First-principles data

ilmenite-type zinc metatitanate (space group R-3, #148) by rigid-ion Morse (force field) => volume 10.4 Å³ per atom
GeTe (space group P4/m) by PBEsol => volume 30.6 Å³ per atom; vs observed: GeTe (Fm-3m): volume 26.81 Å³/atom (diffraction)
TiMoSe4 (space group Cm, #8) by r2SCAN+D3(BJ)-ATM => volume 21.2 Å³ per atom
Y6AsS5 (space group C2/m) by r2SCAN => volume 21.7 Å³ per atom
KNa3Nb4O12 (space group Im-3m, #229) by r2SCAN => volume 12.4 Å³ per atom
Nb2Co3Cu (space group Ama2) by PBEsol => volume 12.5 Å³ per atom
LiNbFeSn (space group F-43m) by SevenNet-l3i5+D3(BJ) (machine-learned potential) => volume 14.8 Å³ per atom
YAgS2 (space group C2/m, #12) by PBEsol => volume 22.3 Å³ per atom
rhombohedral KO3I by r2SCAN => volume 17.6 Å³ per atom; vs observed: KO3I (P1): volume 17.76 Å³/atom (diffraction)
Li2AgVS3Se (space group Cm, #8) by r2SCAN (remark: doubtful: two programs disagree under PBEsol) => volume 26.5 Å³ per atom
Ag5BiTe6 (space group C2/m, #12) by PBEsol => volume 25.0 Å³ per atom
MgPt5Zn4 (space group P4/mmm, #123) by SevenNet-0 (machine-learned potential) => volume 15.0 Å³ per atom
Ag3VSe4 (space group P-43m, #215) by SevenNet-l3i5 (machine-learned potential) => volume 30.8 Å³ per atom
strontium monoselenide (SrSe) (space group P6_3/mmc, #194) by MACE-MPA-0 (machine-learned potential) => volume 31.5 Å³ per atom; vs observed: SrSe (Fm-3m): volume 30.23 Å³/atom (diffraction)
TaAlF5 (space group C2/m, #12) by PBEsol (remark: doubtful: it relaxed to a cell whose proportions differ from the given one's by over 8%) => volume 12.1 Å³ per atom
Al3GaN4 (space group I-42m) by vdW-DF3-opt1 => volume 10.8 Å³ per atom